Simulation summary

HSE06 run on monoclinic CdCu2GeS4 (#5) finished: average volume per atom = 20.2 Å³ per atom [experiment: CdCu2GeS4 (Pmn21): volume = 19.85 Å³/atom (diffraction)]
optB88-vdW run on tetragonal Al6IrNi4Rh (#107) finished: average volume per atom = 12.7 Å³ per atom
MACE-MPA-0 (machine-learned potential) run on rhombohedral S3Sb2 (#167) (remark: doubtful: it relaxed to a cell whose proportions differ from the given one's by over 8%) finished: average volume per atom = 28.5 Å³ per atom [experiment: S3Sb2 (Pnma): volume = 24.36 Å³/atom (diffraction)]
LDA run on trigonal Cd5MgS5Se (#156) finished: average volume per atom = 24.3 Å³ per atom
PET-MAD-S 1.6 (machine-learned potential) run on monoclinic ordered Hf0.25Ti0.75Se2 (#12), at a pressure of 0.5 GPa finished: average volume per atom = 22.6 Å³ per atom
PET-OMat-S (machine-learned potential) run on tetragonal BaMn2Pb2 (#139) finished: average volume per atom = 28.4 Å³ per atom
r2SCAN run on trigonal CrCsH6MgRb (#156), ↑↓↑↓ spin stacking of (0001) planes finished: average volume per atom = 16.8 Å³ per atom
SevenNet-0 (machine-learned potential) run on monoclinic CoFe3Ni2 (#12) finished: average volume per atom = 11.3 Å³ per atom
r2SCAN run on tetragonal CSi7 (#115), -3% [110] uniaxial strain finished: average volume per atom = 17.1 Å³ per atom
PET-OMat-S (machine-learned potential) run on trigonal C5GeSn6 (#156) finished: average volume per atom = 19.0 Å³ per atom
HSE06 run on In2F3 (C2/m) finished: average volume per atom = 18.7 Å³ per atom
MACE-MPA-0+D3(BJ) (machine-learned potential) run on hexagonal MgTe2Zr (#194) finished: average volume per atom = 23.9 Å³ per atom